With PBEsol, we obtain for Ru₃LaGeSi [P6₃/mmc, #194] a volume of 16.7 Å³ per atom.
With r2SCAN+rVV10, we obtain for Ge₅C₇ [P3m1, #156] (under 1 GPa) a volume of 11.3 Å³ per atom.
With r2SCAN, we obtain for wurtzite CdSe [P63mc] (+3% uniaxial strain along [0001]) a volume of 29.3 Å³ per atom. In experiments on unstrained CdSe (P63mc), the volume is 28.05 Å³/atom (diffraction).
With SevenNet-l3i5+D3(BJ) (machine-learned potential), we obtain for HfTi₃O₈ (hafnium titanium oxide) [Cmmm, #65] (biaxially strained by -1.5% in the (100) plane) a volume of 10.8 Å³ per atom.
Calculations on Sr₂BiNbO₆ (strontium bismuth niobium oxide) [P4/mmm, #123] with PBEsol yield a volume of 15.0 Å³ per atom.
With MACE-MPA-0 (machine-learned potential), we obtain for nonacobalt octasulfide [Fm3̄m, #225] (biaxially strained by +1.5% in the (001) plane) a volume of 14.1 Å³ per atom. When unstrained Co9S8 (Fm-3m) is measured, the volume is 14.39 Å³/atom (diffraction).
With revPBE+D3(BJ), we obtain for Al₃PAs₂ [P3m1, #156] a volume of 21.4 Å³ per atom.
Calculations on HfO2 [P42/nmc] (+0.75% biaxial strain in the (001) plane) with SevenNet-0+D3(BJ) (machine-learned potential) yield a volume of 11.1 Å³ per atom. Experiment gives unstrained HfO2 (P21/c) a volume of 11.53 Å³/atom (diffraction).
Calculations on Mo₃WSe₂Te₆ [Cm, #8] (-0.5% [010] uniaxial strain) with rev-vdW-DF2 yield a volume of 24.2 Å³ per atom.
Calculations on SnPb₄SeTe₄ [R3m, #160] with revTPSS yield a volume of 32.6 Å³ per atom.
With PBEsol, we obtain for Cu2GaBiSe4 [I-4] a volume of 24.3 Å³ per atom.
Calculations on hafnium titanate [Cmmm, #65] with SevenNet-0 (machine-learned potential) yield a volume of 11.7 Å³ per atom.
Calculations on InGa3N2As2 [Pm] (+1% uniaxial strain along [010]) with WC yield a volume of 18.2 Å³ per atom.
Calculations on manganese(II) oxide [R3̄m, #166] with rigid-ion Morse (force field) (remark: doubtful) yield a volume of 10.9 Å³ per atom. Measurements on MnO (Fm-3m) find a volume of 10.97 Å³/atom (diffraction).
With PBE, we obtain for La₂VAlO₆ (lanthanum vanadium aluminum oxide) [P4/mmm, #123] a volume of 11.6 Å³ per atom.
Calculations on Li2Pt7Pd7 [Cm] (-0.8% biaxial strain in the (010) plane) with PBE yield a volume of 14.9 Å³ per atom.